Calculated properties

crystal & symmetry & system & method & remark & result & lab value \\
\hline
SnGeSb$_8$Se$_{14}$ & P2/m & - & rev-vdW-DF2 & - & density 5.909 g/cm³; mean distance to the nearest neighbour 2.843 Å; lattice constant a 7.064 Å; lattice constant b 4.069 Å; lattice constant c 22.20 Å; β of the conventional cell 90.21 ° & - \\
IrMoO5 & Amm2 & +2.4% biaxial strain in the (001) plane & rSCAN & - & density of states within about 0.2 eV of the Fermi level 0.280 states/eV per atom & - \\
MgCdMnO3 & P3m1 & - & DFT-PBEsol & - & density 4.843 g/cm³; mean distance to the nearest neighbour 2.028 Å; lattice constant a 3.420 Å; lattice constant c 16.23 Å; mean distance from the Mn site to its 4 nearest neighbours 2.027 Å & - \\
Cd$_2$Mg$_3$S$_4$Te & R3m & - & DFT-PBE & - & mean electron mass 0.17 m_e & - \\
Ge$_2$NCl & Pmn2$_1$ & - & rev-vdW-DF2 & - & theoretical band gap 0.82 eV & - \\
zinc-blende AlN & - & -1.6% biaxial strain in the (001) plane & DFT (r2SCAN) & without LO-TO splitting & top optical phonon 688 cm-1 & AlN (F-43m): highest zone-centre phonon = 646 cm⁻¹ (film, infrared spectroscopic ellipsometry) \\
α-GeS & - & -0.5% biaxial strain in the (100) plane & rev-vdW-DF2 & - & hole mass (harmonic mean over directions) 0.485 m_e; energy relative to the unstrained cell 0.451 meV/atom; mean in-plane stress, positive in tension -0.540 GPa & unstrained GeS (orthorhombic layered, Pnma): hole mass = 2.44 m_e (along c, 77 K, ARPES) \\
Y$_2$AgO$_4$ & I4/mmm & at 16 GPa & DFT-PBEsol & - & theoretical band gap 0.00 eV & - \\
MgCdNF & P3m1 & +3% biaxial strain in the (0001) plane, other dimensions held & DFT-PBEsol & - & lowest optical phonon at the zone centre (negative if imaginary) 68.37 cm⁻¹ & - \\
MgW2 & Fd-3m & - & DFT (r2SCAN) & - & density of states within about 0.2 eV of the Fermi level 0.951 states/eV per atom; shear modulus (Hill average) 67.54 GPa; Young's modulus (Hill average) 179.3 GPa; elastic constant C11 239.2 GPa; elastic constant C12 140.6 GPa; elastic constant C44 83.39 GPa & - \\
Zr$_3$Si$_3$N$_8$ & R$\bar{3}$m & - & PET-MAD-S 1.6 (machine-learned potential) & - & shear modulus (Hill average) 118.3 GPa; Young's modulus (Hill average) 306.0 GPa; elastic constant C11 421.3 GPa; elastic constant C12 170.4 GPa; elastic constant C13 139.2 GPa; elastic constant C33 477.6 GPa & - \\
Li$_3$SbO$_4$ & P$\bar{4}$3m & - & PBEsol0 & - & theoretical smallest direct gap 6.032 eV & - \\
ScYTa2O8 & C2 & - & SevenNet-l3i5 (machine-learned potential) & - & bulk modulus 150 GPa & - \\
YGa$_4$BN$_6$ & P3m1 & - & MACE-MPA-0 (machine-learned potential) & - & volume 11.8 Å³/atom & - \\
cubic perovskite PbTiO$_3$ & - & - & r²SCAN+rVV10 & doubtful & mean electron mass 0.70 m_e & - \\
Sb$_2$Te$_3$ & - & 2D sheet, +0.5% biaxial strain in its plane & DFT (LDA) & - & ionization energy 5.15 eV & - \\